Zn$_{2}$HfPbO$_{6}$ (No. 146) was studied in TPSS, where its calculated electronic band gap equals 1.53 eV.

Within HSE06@PBE, a freestanding sheet of NaBiCl$_{4}$ (sodium tetrachlorobismuthate) (biaxial in-plane strain ε = +1%) is found to have a calculated lowest direct bandgap of 3.975 eV.

orthorhombic MoTi<sub>3</sub>CN (Imm2, no. 44) (uniaxially strained by +3% along [010], zero transverse strain) was studied in DFT-PBEsol, where its calculated electronic band gap equals 0.00 eV.

Within DFT-PBEsol, HfGeSi2O8 (Imm2) is found to have a directionally averaged hole effective mass (harmonic mean) of 1.554 m_0.

GeSi2 (P3m1) (+2% uniaxial strain along [0001]) was studied in HSE06@PBE, where its calculated electronic band gap equals 1.03 eV.

Pb$_{3}$Zr$_{2}$Te$_{7}$ (No. 139) was studied in PET-OMat-S (machine-learned potential), where its lowest zone-center optical phonon frequency (negative if imaginary) equals -71.77 1/cm.

YCrO$_{3}$ (yttrium chromite) (No. 167) (-1.5% biaxial strain in (0001), no Poisson relaxation) was studied in PET-OMat-S (machine-learned potential), where its ΔE vs. the undeformed cell equals 8.633 meV atom⁻¹ and its average in-plane stress (tensile positive) equals -7.675 GPa.

Within GW (G₀W₀@PBE), rorisite (CaFCl) (at 10 GPa) is found to have a calculated lowest direct bandgap of 8.601 eV.

Within TPSS, Pt3PdGeSi3 (Pm) (-0.5% biaxial strain in the (100) plane) is found to have a N(E) within ~0.2 eV of E$_{F}$ of 0.250 states/eV per atom.

Within HSE06@PBE, In$_{2}$GaAlO$_{6}$ (No. 8) is found to have a calculated electronic band gap of 3.36 eV.

Ni$_{3}$Fe (No. 59) ([100], [001] shear strain component = +4.5%) was studied in DFT-PBEsol, where its N(E) within ~0.2 eV of E$_{F}$ equals 0.861 states/eV per atom, its spin polarization near the Fermi level equals -62.52 %, its maximum local spin moment equals 2.711 μB, its ΔE vs. the undeformed cell equals 5.338 meV atom⁻¹ and its shear stress τ equals 3.558 GPa. When unstrained Ni3Fe (phase not stated) is measured, the ordered moment is 2.91 μB (for Fe).

ScY$_{3}$O$_{6}$ (No. 164) was studied in DFT-PBE (remark: doubtful), where its directionally averaged hole effective mass (harmonic mean) equals 2.496 m_0.

cesium tin(IV) iodide double perovskite (under biaxial strain of -0.75% in the (001) plane) was studied in DFT-PBEsol, where its volume equals 42.6 Å^3/atom. Experiment gives unstrained Cs2SnI6 (Fm-3m) a volume of 43.67 Å³/atom (293 K, diffraction).

InB$_{3}$N$_{4}$ (No. 215) was studied in DFT-PBEsol (remark: doubtful), where its directionally averaged hole effective mass (harmonic mean) equals 1.013 m_0.

Within DFT-HSE06, cubic BaTiO3 (Pm-3m) is found to have a calculated electronic band gap of 3.13 eV. When it is measured, the band gap is 3.41 eV (thermal gap from high-temperature equilibrium conductivity (above 600 C), conductivity minimum vs PO2).

FeNiB$_{2}$ (No. 26) was studied in MACE-MPA-0 (machine-learned potential), where its ΔH$_{f}$ equals -0.27 eV per atom.

BiFeO3 (R3c) was studied in DFT-r2SCAN (remark: not the ground state), where its maximum local spin moment equals 3.862 μB. As measured, BiFeO3 (R3c) has an ordered moment of 3.7 μB (perovskite, for Fe, neutron diffraction).

Ga$_{6}$AlSb$_{7}$ (No. 44) (under biaxial strain of +1% in the (001) plane) was studied in DFT-r2SCAN, where its ΔE vs. the undeformed cell equals 1.540 meV atom⁻¹ and its average in-plane stress (tensile positive) equals 0.887 GPa.

Within PBE+D3(BJ), CuAu-ordered Ga$_{0.5}$In$_{0.5}$Sb (No. 115) is found to have a volume of 31.6 Å^3/atom.

MoCo$_{3}$Si$_{8}$ (No. 65) was studied in SevenNet-0 (machine-learned potential) (remark: doubtful: it relaxed to a cell whose proportions differ from the given one's by over 8%), where its bulk modulus K equals 172 GPa.

Within DFT-PBEsol, CdTiPAs (No. 160) (under biaxial strain of +1% in the (0001) plane) is found to have a ΔE vs. the undeformed cell of 1.189 meV atom⁻¹ and an average in-plane stress (tensile positive) of 0.872 GPa.

Within DFT-PBEsol, TaMo$_{3}$ (No. 223) is found to have a volume of 16.2 Å^3/atom.

TaNbAl6 (C2/m) was studied in DFT-PBEsol, where its N(E) within ~0.2 eV of E$_{F}$ equals 0.140 states/eV per atom.

AgInW$_{2}$O$_{8}$ (silver indium tungstate) (No. 13) (-2.4% biaxial strain in (001), no Poisson relaxation) was studied in DFT-PBEsol, where its ΔE vs. the undeformed cell equals 13.23 meV atom⁻¹ and its average in-plane stress (tensile positive) equals -6.765 GPa.